silver gallate (AgGaO2) (#156), (11-20) surface, 9.4 Å thick layer; DFT-PBEsol; surface formation energy 0.1 J m-2
CsCl-type caesium iodide (#221); DFT-PBE; a 4.668 angstrom; vs measured: a = 4.567 Å (CsCl type, powder, 300 K, X-ray diffraction)
SnGeSb4Te4Se4, freestanding sheet; DFT-PBE (remark: doubtful: it includes the strain energy of another functional's geometry); E_f -0.2 eV per atom
InGaSSe, freestanding sheet; vdW-DF-C09 (remark: doubtful); electron affinity 3.9 eV
Sn2SiGe3 (#156); DFT-PBEsol; a 4.187 angstrom; c-axis length 10.30 angstrom
Ga3P2N (#36); AM05 (remark: doubtful: it includes the strain energy of another functional's geometry); GaN–GaP mixing energy (P63mc endmembers as reference) 90.23 meV atom⁻¹
Pt2SSe2Te(010) (#8), 7.6 Å thick layer; DFT-PBE (remark: doubtful: it includes the strain energy of another functional's geometry); surface formation energy 0.9 J m-2
Ga2InP3 (#156), Si_Ga (site 1 of 2), 1 of 8 replaced; B3LYP; calculated highest occupied to lowest unoccupied eigenvalue gap 0.000 eV
Sc3InSi4O14 (#5); DFT-r2SCAN (remark: doubtful: it includes the strain energy of another functional's geometry); In2Si2O7–Sc2Si2O7 mixing energy (C2/m endmembers as reference) 2.174 meV atom⁻¹
lead diiodide (PbI2) (#136), (001) surface, 7.1 Å thick layer; DFT-PBE; E_vac − E_VBM 5.7 eV
In3Ga3S3Te2Se, freestanding sheet; DFT-PBE (remark: doubtful); E_vac − E_VBM 5.6 eV
HfTiB2 (P21/m); DFT-PBE; a 4.759 angstrom; unit-cell edge length b 3.146 angstrom; c-axis length 6.364 angstrom
GaAl2 (I4/mmm), (001) surface, 17.6 Å film; DFT (LDA) (remark: doubtful: it includes the strain energy of another functional's geometry); surface formation energy 1.1 J m-2
CaBi2 (Cmcm), (110) surface, 9.1 Å film; DFT-PBEsol; mean nearest-neighbour distance 3.150 angstrom; slab thickness d between the centres of the outermost atoms 7.529 angstrom; shortest interatomic distance 3.104 angstrom
SnGe3Se2Te2 (#160); rev-vdW-DF2; a 4.158 angstrom; c-axis length 42.38 angstrom
RuTe2 (Pa-3), neutral Ru vacancy, 24-atom cell; DFT-HSE06; calculated widest DOS gap near the Fermi level EF 0.209 eV; calculated highest occupied to lowest unoccupied eigenvalue gap 0.000 eV; total spin magnetic moment of the cell 0.002 Bohr magnetons; largest on-site spin moment 0.001 Bohr magnetons; vs measured: undoped RuTe2 (Pa-3): band gap 0.39 eV (single crystal, optical absorption)
Zn2CdHgSe4 (#111); DFT-PBE; mass density 5.891 g/cm^3; mean nearest-neighbour distance 2.549 angstrom; a 5.950 angstrom; c-axis length 6.047 angstrom; average distance between Zn and its 4 nearest neighbours 2.505 angstrom; average distance between Hg and its 4 nearest neighbours 2.694 angstrom
La4AlFe3O12 (#229); PET-OMat-S (machine-learned potential); incompressibility 79 GPa
Sn2SeTe (#166), neutral V_Se, 28-atom supercell; DFT-HSE06 (remark: doubtful: the step to a band edge, which was taken from another method's bands, may not hold here); calculated highest occupied to lowest unoccupied eigenvalue gap 0.000 eV
calcium diiodide (CaI2) (#58), (001) surface, 4.5 Å thick layer; DFT-r2SCAN; mean nearest-neighbour distance 3.036 angstrom; slab thickness d between the centres of the outermost atoms 3.110 angstrom; shortest interatomic distance 3.036 angstrom
MnBiInTe4 (#160), freestanding sheet, 2L; PBE+D3(BJ); cleavage energy Ecl 0.5 J m-2
Al3Zn (#221), Cd_Al, 1 of 24 replaced; PET-OMat-S (machine-learned potential); substitution energy E_sub 0.4 eV
CsInTe3(010) (#14), 6.6 Å thick layer; DFT-PBEsol; mean nearest-neighbour distance 2.975 angstrom; slab thickness d between the centres of the outermost atoms 5.255 angstrom
Mg3ZnSi4N8 (#1); PET-OMat-S (machine-learned potential); E_f -1.1 eV per atom